First-principles data

Crystal & Symmetry & Theory & Remark & Result & measured \\
\hline
Ni15CuZn4 & P4/mmm & DFT (r2SCAN) & - & magnetization 0.40 T; P(EF) -46 % & - \\
C11H15Cl2N2O3Re & P21 & r2SCAN+rVV10 & - & n(C 2p) per atom summed over filled states 2.7; centroid of the occupied C 2p PDOS (E_VBM = 0) -5.63 eV; n(O 2p) per atom summed over filled states 4.6; centroid of the occupied O 2p PDOS (E_VBM = 0) -4.83 eV; n(Cl 3p) per atom summed over filled states 5.5; centroid of the occupied Cl 3p PDOS (E_VBM = 0) -2.99 eV & - \\
Li2BeB2O5 & C2/c & DFT (r2SCAN) & - & average volume per atom 8.8 Å^3/atom & - \\
Ba2Ga3Si & Fmmm & DFT (r2SCAN) & - & reflectivity (450 nm) 40 %; reflectivity (550 nm) 40 %; reflectivity (633 nm) 45 %; reflectivity (650 nm) 45 % & - \\
Rb2Eu(CO3)2 & R-3m & DFT (r2SCAN) & - & electron DOS mass mde 0.45 mₑ; effective density of states in the conduction band at room temperature 7.5e+18 cm^-3; spacing of the two lowest conduction bands in the spin channel of the CBM 0.65 eV; opposite-spin CB edge relative to the overall CB minimum 0.22 eV; hole density-of-states effective mass 37 mₑ; effective density of states in the valence band at room temperature 5.7e+21 cm^-3 & - \\
Tm2YbSe4 & Pnma & r2SCAN+rVV10 & 4f levels left out & computed VBM–CBM gap 0.00 eV & - \\
K4HgAs2 & R-3m & r2SCAN+rVV10 & - & average volume per atom 37.2 Å^3/atom & volume = 37.93 Å³/atom (diffraction) \\
C14H12N2O4 & P-1 & r2SCAN+rVV10 & - & n(C 2p) per atom summed over filled states 2.6; centroid of the occupied C 2p PDOS (E_VBM = 0) -4.72 eV; n(H 1s) per atom summed over filled states 0.6; centroid of the occupied H 1s PDOS (E_VBM = 0) -5.22 eV; n(O 2p) per atom summed over filled states 4.6; centroid of the occupied O 2p PDOS (E_VBM = 0) -4.30 eV & - \\
C2H5BrN6PbS & P21/c & r2SCAN+rVV10 shifted to the HSE06 gap & - & zero-frequency electronic refractive index 1.99; ε∞ 3.95; optical constant n at 589 nm 2.06; zero-frequency electronic birefringence Δn(0) 0.087; refractive-index anisotropy at 589 nm 0.087; Abbe number (νd) 20 & - \\
Mg3Au2Ga & P4/mmm & DFT (r2SCAN) & - & optical dielectric constant (real part, 633 nm) -28; imaginary permittivity ε″ at 633 nm 8.8 & - \\
La3Y4Ag & P4/mmm & DFT (r2SCAN) & - & net magnetization 0.00 μB per atom & - \\
CuScCl4 & C2/c & r2SCAN+rVV10 & - & mean Bader charge on copper atoms 0.68 e; mean Bader charge on scandium atoms 2.00 e; mean Bader charge on chlorine atoms -0.67 e & - \\
CaCu3Sn2 & C2/m & DFT (r2SCAN) & - & perceptual lightness L* 73; a* 4; b* coordinate in CIELAB colour space -2; chroma C* 5 & - \\
Mg2TeO5 & C2/c & r2SCAN shifted to the HSE06 gap & - & index of refraction at 589 nm along a principal axis tilted 30° from a 1.79; index of refraction at 589 nm for light polarized 52° from the c-axis 1.81; refractive index at 589 nm for light polarized along b 1.85 & - \\
YVRu2 & P4/mmm & DFT (r2SCAN) & - & 400–700 nm absorption cross section per volume of a sphere in water in the small-particle limit 8.6 μm²/μm³; 700–1350 nm absorption cross section per volume of a sphere in water in the small-particle limit 3.1 μm²/μm³ & - \\
K6Au2HgO & C2/m & DFT (r2SCAN) & - & heat of formation -0.52 eV atom⁻¹ & - \\
CaAu4As & F-43m & DFT (r2SCAN) & - & imaginary part of the interband dielectric function at 0.5 eV 16; imaginary part of the interband dielectric function at 0.75 eV 26; imaginary part of the interband dielectric function at 1 eV 24; imaginary part of the interband dielectric function at 1.25 eV 12; imaginary part of the interband dielectric function at 1.5 eV 10; imaginary part of the interband dielectric function at 2 eV 28 & - \\
CaZrV2O8 & I-4m2 & r2SCAN shifted to the HSE06 gap & - & zero-frequency electronic refractive index 2.11; ε∞ 4.46; optical constant n at 589 nm 2.17; zero-frequency electronic birefringence Δn(0) 0.187; refractive-index anisotropy at 589 nm 0.203; Abbe number (νd) 24 & - \\
Sc3CuAl3Si2 & P-62m & DFT (r2SCAN) & metallic, and in good metals electrons carry most of the heat & Wiedemann–Franz electronic thermal conductivity at room temperature 25 W/m·K; bulk/shear modulus ratio 1.45; vl 7.44 km/s; sound velocity vT (shear mode) 4.46 km/s; mean sound velocity vm 4.93 km/s; T_Debye 574 K; lower limit of lattice thermal conductivity 1.4 W/m·K & - \\
Mn2Se3S & Pm & r2SCAN+rVV10 & - & normalized volume derivative of the magnetic moment, (V/M)(dM/dV) 0.14; hydrostatic bulk modulus 27.1 GPa & - \\
La2PdO5 & I4/m & DFT (r2SCAN) & - & compression modulus 128 GPa & - \\
Y5Bi & Cmmm & DFT (r2SCAN) & - & single-crystal elastic constant C11 57.7 GPa; single-crystal elastic constant C12 38.7 GPa; single-crystal elastic constant C13 36.6 GPa; single-crystal elastic constant C22 67.4 GPa; single-crystal elastic constant C23 31.1 GPa; single-crystal elastic constant C33 62.8 GPa & - \\
tulameenite (FePt2Cu) & - & DFT (r2SCAN) & - & nearest-neighbour Fe–Pt distance 2.65 Å; nearest-neighbour Pt–Cu distance 2.65 Å & - \\
Mn2Ni5Sn & Pbam & DFT (r2SCAN) & - & n(Mn 3d) per atom summed over filled states 5.6; occupied Mn 3d band center relative to the Fermi level -2.99 eV; n(Ni 3d) per atom summed over filled states 8.9; occupied Ni 3d band center relative to the Fermi level -2.16 eV; n(Sn 5s) per atom summed over filled states 1.5; occupied Sn 5s band center relative to the Fermi level -8.88 eV & - \\